First-principles data

tetragonal AgBiOSe (P4/nmm, #129)
functional: HSE06
calculated band gap: 1.18 eV
experiment: band gap = 0.96 eV (powder, optical characterization)

cubic InHTe (P2_13, #198)
functional: r²SCAN
formation energy: -0.16 eV/atom

monoclinic KSbSiS4 (P2_1, #4)
functional: PBE
formation energy: -0.76 eV/atom

monoclinic RbBe2CN3 (C2/c, #15)
functional: r²SCAN+rVV10
density: 2.63 g/cm³
energy above competing phases: 17 meV/atom
cohesive energy: 5.22 eV/atom

Sm2LuO4I (Cmcm)
functional: PBE
volume: 18.7 Å³/atom

monoclinic NaC4Bi2 (P2_1/m, #11)
functional: r²SCAN+rVV10
density: 6.12 g/cm³
cohesive energy: 5.31 eV/atom
states at Fermi level: 0.204 per eV per atom

Nb2Co (I4/mcm)
functional: r²SCAN
magnetic moment: 0.00 μB/atom

orthorhombic ScZrGe (Pnma, #62)
functional: r²SCAN
formation energy: -0.68 eV/atom

orthorhombic Rb8Pd3Au2O6 (Pmmm, #47)
functional: r²SCAN
density: 4.87 g/cm³
energy above competing phases: 147 meV/atom
cohesive energy: 3.07 eV/atom
states at Fermi level: 0.17 per eV per atom

YRhPtSi2 (P4/nmm)
functional: the learned potential PET-MAD
height above the crystal of the lowest other structure found, in a learned potential at its own relaxed structures: 25 meV per atom

rhombohedral TlAsF6 (R-3m, #166)
functional: r²SCAN
volume: 15.6 Å³/atom

Rb4Cr3Cl10 (C2)
functional: r²SCAN+U+rVV10
density: 3.10 g/cm³
energy above competing phases: 6 meV/atom

monoclinic ordered Cs0.5Rb0.5FeTe2 (P2/c, #13)
functional: r²SCAN+rVV10
formation energy: -0.65 eV/atom

tetragonal MgTi2O4 (P-4m2, #115)
functional: PBE
bulk modulus: 168 GPa

hexagonal ZrTaS3 (P6_322, #182)
functional: r²SCAN
magnetic moment: 0.00 μB/atom

rhombohedral Ca2ZrCu4 (R-3m, #166)
functional: linear response in PBEsol
electron-phonon coupling λ: 0.47